We ran DFT (r2SCAN) on a neutral C monovacancy (site 5 of 7) in monoclinic TiNb3Hf3C7 (space group Cm) (42-atom supercell, referenced to the pure elements) and found that its formation enthalpy is 0.51 eV. We ran HISS on the trigonal Co3MoSi5 (11-20) surface (space group P3m1) (7.5 Å thick film) (remark: doubtful: it includes the strain energy of another functional's geometry) and found that its surface energy σ is 2.38 J/m². We ran revTPSS on the (100) surface of YBO2Se (space group Cmc21) (11.2 Å film) and found that its electron affinity is 2.32 eV. When triclinic SrB2SnS6 (space group P-1) is calculated with DFT (PBEsol), the orientationally averaged effective hole mass (harmonic average) is 0.691 m0. When black orthorhombic PbCsI3 is calculated with PET-MAD-S 1.6 (machine-learned potential), the volume per atom is 46.1 Å³ per atom. Experimentally, it has a volume of 44.39 Å³/atom (293 K, diffraction). We ran r2SCAN+SOC on Au substituting for Ge in NbGe2 (space group P3212) (1 in 18) (remark: doubtful: it includes the strain energy of another functional's geometry) and found that its ΔE_sub is 0.70 eV. When a sheet of NbW2S3Te3 (space group Cm) (1 layer) is calculated with optB86b-vdW (remark: doubtful), the work function φ is 5.07 eV. When a (110) film of Zr8Sn (about 14 Å thick ({100} on the underlying cubic axes), with Hf for the outermost Zr) is calculated with HSEsol, the calculated band gap E_g is 0.00 eV. We ran hybrid DFT (HSE06) on a neutral Ir-on-Pt antisite in IrPt3 (space group Pm-3m) (32-atom cell) and found that its N(E) within ~0.4 eV of E_F is 1.013 states/eV per atom. We ran PBEsol+SOC on a Sb-on-Si substitution (site 2 of 3) in cubic Fe11Si5 (space group Pm-3m) (1 out of 10) and found that its N(E) within ~0.4 eV of E_F is 0.820 states/eV per atom, its net magnetic moment of the simulation cell (spin only) is 25.79 Bohr magnetons, its largest on-site spin moment is 2.582 Bohr magnetons and its largest magnitude of the atomic orbital moment μ_L is 0.050 Bohr magnetons. When the tetragonal Ir2LaMg4 (100) surface (space group P4_2/mnm) (12.6 Å thick film) is calculated with vdW-DF-C09 (remark: doubtful: it includes the strain energy of another functional's geometry), the surface energy σ is 1.65 J/m². When monoclinic PtNiCo2B4 (space group Cm) is calculated with DFT (r2SCAN), the E_form is -0.13 eV atom⁻¹.